Simulation summary

fluorite-type cobalt disilicide (space group No. 225) was studied in PET-OMat-S (machine-learned potential) (remark: without LO-TO splitting), where its highest Γ-point phonon frequency equals 342 cm⁻¹.
Within DFT-r2SCAN, CaAl$_2$TiO$_6$ (space group No. 123) is found to have an effective mass of electrons of 0.96 mₑ.
In$_7$As$_6$Sb (space group No. 119) was studied in GFN1-xTB (tight binding), where its frequency of the lowest Γ-point optical mode (negative values denote imaginary frequencies) equals -28.06 cm⁻¹.
Within HSE06@PBE, NaYZr2O6 (space group Amm2) (started as Cm) is found to have a calculated smallest direct gap of 5.390 eV.
Within DFT-PBE, ordered LaGa$_{0.5}$Al$_{0.5}$O$_3$ (space group No. 148) is found to have a volume per atom of 11.7 A^3/atom.
Within SevenNet-0 (machine-learned potential), PrAlSn (space group No. 109) is found to have a volume per atom of 26.3 A^3/atom.
ordered Hg$_{0.5}$Zn$_{0.5}$S (space group No. 156) was studied in PET-OMat-S (machine-learned potential) (remark: without LO-TO splitting), where its highest Γ-point phonon frequency equals 308 cm⁻¹.
Within mBJ, alpha-bismuth ferrite (+2.4% biaxial strain parallel to (0001)) (remark: doubtful) is found to have a hole effective mass (harmonic mean over directions) of 1.697 mₑ.
Pt2Co2SiSn3 (space group Pm) was studied in AM05, where its density of states within about 0.2 eV of the Fermi energy equals 0.527 states/eV per atom.
Within DFT-PBEsol, YScAl$_2$O$_6$ (space group No. 14) is found to have a volume per atom of 11.3 A^3/atom.
Within MACE-MPA-0 (machine-learned potential), Sn$_4$C$_9$Si$_3$ (space group No. 156) is found to have a frequency of the lowest Γ-point optical mode (negative values denote imaginary frequencies) of -78.93 cm⁻¹.
TaMoC$_2$ (space group No. 123) was studied in DFT-r2SCAN, where its bulk modulus B$_0$ equals 341 GPa.
In experiments on KCl (sylvite, Fm-3m) at ambient pressure, the melting point is 776 °C, or 1049 K. Within DFT-r2SCAN, rock-salt potassium chloride (space group No. 225) (P = 2 GPa) is found to have a m.p. of 1258 K.
CoCu (space group No. 12) was studied in DFT-PBEsol, where its volume per atom equals 10.9 A^3/atom.
Within PBE+D3, CsPbBr3 (space group I4/mcm) is found to have a calculated smallest direct gap of 1.855 eV.
Experiment gives unstrained InS (Pnnm) a highest zone-centre phonon of 317.6 cm⁻¹ (single crystal, 300 K, Raman scattering). Within PBE+D3(BJ), indium monosulfide (space group No. 187) (lattice parameters set to InSe values) (remark: without LO-TO splitting) is found to have a highest Γ-point phonon frequency of 259 cm⁻¹.
Ga$_2$AlN$_3$ (space group No. 156) (+1.6% [0001] uniaxial strain) was studied in SevenNet-0 (machine-learned potential), where its ΔE vs. the undeformed cell equals 2.947 meV atom⁻¹ and its uniaxial stress (tension positive) equals 5.193 GPa.
Ti$_3$C$_2$Si (space group No. 194) (+0.8% biaxial strain parallel to (0001)) was studied in DFT-PBE, where its lattice strain perpendicular to the (0001) planes equals -0.454 %.
Within TPSS, HfSn$_3$O$_8$ (space group No. 65) is found to have a calculated smallest direct gap of 1.228 eV.
LiCr$_2$InF$_8$ (space group No. 97) (nonmagnetic calculation) was studied in PBE0, where its calculated E$_g$ equals 2.18 eV.
As measured, unstrained MoN (phase not stated) has a band gap of 0 eV (a metal, no gap). Within DFT-PBEsol, molybdenum mononitride (space group No. 194) (biaxially strained by -2.4% in the (0001) plane, cell otherwise fixed) is found to have a calculated E$_g$ of 0.00 eV.
Within SevenNet-0 (machine-learned potential), Fe$_3$Co$_2$Mn (space group No. 164) is found to have a Voigt–Reuss–Hill shear modulus of 57.56 GPa, a polycrystalline Young's modulus (Hill) of 140.6 GPa, an elastic stiffness constant C$_{11}$ of 241.4 GPa, an elastic stiffness constant C$_{12}$ of 37.56 GPa, an elastic stiffness constant C$_{13}$ of -25.64 GPa and an elastic stiffness constant C$_{33}$ of 301.6 GPa.
AgCuCl$_2$ (space group No. 166) was studied in PET-OMat-S (machine-learned potential), where its volume per atom equals 19.1 A^3/atom.
Within DFT-PBEsol, TiSiC$_2$ (space group No. 186) is found to have a Voigt–Reuss–Hill shear modulus of 76.21 GPa, a polycrystalline Young's modulus (Hill) of 201.3 GPa, an elastic stiffness constant C$_{11}$ of 343.9 GPa, an elastic stiffness constant C$_{12}$ of 125.2 GPa and an elastic stiffness constant C$_{13}$ of 129.9 GPa.
SnGeSiS$_6$ (space group No. 9) (P = 3 GPa) was studied in DFT (LDA), where its hole effective mass (harmonic mean over directions) equals 0.761 mₑ.
ordered AlSb$_{0.25}$P$_{0.25}$As$_{0.5}$ (space group No. 6) (-1% biaxial strain parallel to (001)) was studied in GFN1-xTB (tight binding), where its volume per atom equals 22.1 A^3/atom.
CsCl-type AuMg was studied in DFT-PBE, where its density of states within about 0.2 eV of the Fermi energy equals 0.289 states/eV per atom and its average v$_F$ equals 13.37 10⁵ m/s.
As measured, unstrained Si3N4 (trigonal, P31c) has a density of 3.17 g/cm³. As measured, unstrained Si3N4 (α, P31c) has a = 7.76, c = 5.64 Å (powder, X-ray and electron diffraction). Within DFT-PBE, alpha-silicon nitride (+0.5% biaxial strain parallel to (0001)) is found to have an a-axis lattice constant of 7.848 Å, a lattice parameter c of 5.645 Å, a crystal density of 3.094 g/cm3, a nearest-neighbor distance averaged over all atoms of 1.743 Å, a minimum first-shell distance around N of 1.736 Å and a maximum first-shell bond length around nitrogen of 1.763 Å.
Within DFT-PBE, TiTaO$_4$ (space group No. 119) is found to have a volume per atom of 12.7 A^3/atom.
Within DFT-r2SCAN, ordered CsSrBr$_{0.5}$Cl$_{2.5}$ (space group No. 139) is found to have a ΔE$_f$ of -2.57 eV per atom.
A free-standing 2D crystal of ordered WSe$_{1.5}$S$_{0.5}$ (both in-plane lattice constants changed by -1%) was studied in DFT-PBE, where its ΔE vs. the undeformed cell equals 2.961 meV atom⁻¹ and its mean in-plane stress (σ$_{xx}$ + σ$_{yy}$)/2 (negative in compression) equals -1.558 N/m.
Within DFT-r2SCAN, BiGaO$_3$ (space group No. 140) is found to have a crystal density of 9.426 g/cm3, a nearest-neighbor distance averaged over all atoms of 2.061 Å, an a-axis lattice constant of 5.418 Å, a lattice parameter c of 7.843 Å and a Ga-site bond length averaged over the 6 nearest neighbours of 1.967 Å.